Crystal  Space group  Case  Theory  Remark  Result  experimental value
zincblende ZnS  No. 216  -  HSE  -  theoretical lowest direct bandgap 3.232 eV  band gap 3.66 eV (zincblende, 300 K, direct)
ordered W0.5Mo0.5Te2  -  atomically thin sheet  revPBE  -  direction-averaged hole mass m_h (harmonic mean) 0.552 m0  -
Heusler TiCo2Mn  No. 225  -  PET-OMat-S (machine-learned potential)  -  Hill shear modulus 86.17 GPa; Young's modulus E in the Hill approximation 216.6 GPa; C11 234.9 GPa; C12 105.1 GPa; C44 104.2 GPa; isotropic Poisson ratio (VRH) 0.257  -
WMo  Cmmm  +1.5% uniaxial strain along [001], other dimensions held  GGA-PBEsol  -  lowest q = 0 optical phonon frequency ν_opt (minus sign if imaginary) 135.9 cm-1  -
IrPdGeSi  Pmn21  -  PET-OMat-S (machine-learned potential)  -  bulk elastic modulus 167 GPa  -
Ti2Si3C5  No. 156  -1% uniaxial deformation along [0001]  DFT-LDA  -  atomic volume 11.0 Å^3/atom  -
Sn3N4  No. 220  -  vdW-DF2  doubtful: it includes the strain energy of another functional's geometry  energy relative to the P63/m phase 8.93 meV atom⁻¹  -
sederholmite (NiSe)  -  3 GPa  GGA-PBEsol  -  theoretical E_gap 0.00 eV  -
ordered Sc0.8Al0.2N  No. 166  -  PET-OMAD-S (machine-learned potential)  without LO-TO splitting  top zone-centre optical mode 681 cm-1  -
Sc3V3Tl2C2  No. 115  -  r²SCAN  doubtful  atomic volume 16.4 Å^3/atom  -
ordered In0.5Al0.5N  No. 26  -  LAK  -  theoretical E_gap 2.01 eV  In0.5Al0.5N (alloy, wurtzite, P63mc): optical gap 2.56 eV (film, sputtered on sapphire, degenerate n-type 10^20-10^21 cm-3, Burstein-Moss shifted)
BaVO2S  No. 25  spin-paired calculation  PBE+U  doubtful: it includes the strain energy of another functional's geometry  relative energy vs. FM start 453.0 meV per V atom  -
TiGeO4  P-421m  -  r²SCAN  -  atomic volume 9.9 Å^3/atom  -
rutile NiF2  -  -  HSEsol  -  theoretical lowest direct bandgap 5.727 eV; maximum spin magnetic moment on a single atom 1.771 Bohr magnetons  band gap 9.0 eV, ordered moment 2 μB (rutile, for Ni)
Fe3Si  Fm-3m  -  vdW-DF2  -  net magnetization 1.25 μB/atom  saturation moment per atom 1.15 μB (D0_3, polycrystal, 300 K, MPMS magnetometry)
Ge  No. 206  4 GPa  SevenNet-0 (machine-learned potential)  -  atomic volume 20.4 Å^3/atom  Ge (Fd-3m) at ambient pressure: volume 22.63 Å³/atom (diffraction)
InBPSb  R3m  -  DFT-LDA  -  theoretical E_gap 0.38 eV  -
InAl2As3  No. 156  -  GGA-PBE  -  electron effective mass 0.06 m0  -
Fe2CoNiB4  No. 6  +3.6% shear deformation between [001] and [010]  GGA-PBEsol  -  average nearest-neighbor distance ⟨d_NN⟩ 1.934 Å; min. B–1NN distance 1.774 Å; maximum first-shell bond length around boron 1.843 Å  -
BaIrAgIn2  No. 107  -  PET-MAD-S 1.6 (machine-learned potential)  -  bulk elastic modulus 60 GPa  -
FeAsI  Pmn21  -  GW (G0W0 from PBEsol)  -  theoretical E_gap 0.54 eV  -
cubic SrF2  Fm-3m  -  GW (G0W0 from PBE)  -  theoretical E_gap 9.94 eV  -
InGa2Al3P6  No. 6  +1% (010) biaxial strain  GGA-PBEsol  -  theoretical E_gap 1.34 eV  -
VAl3O6  No. 146  -  PET-OMat-S (machine-learned potential)  -  bulk elastic modulus 218 GPa  -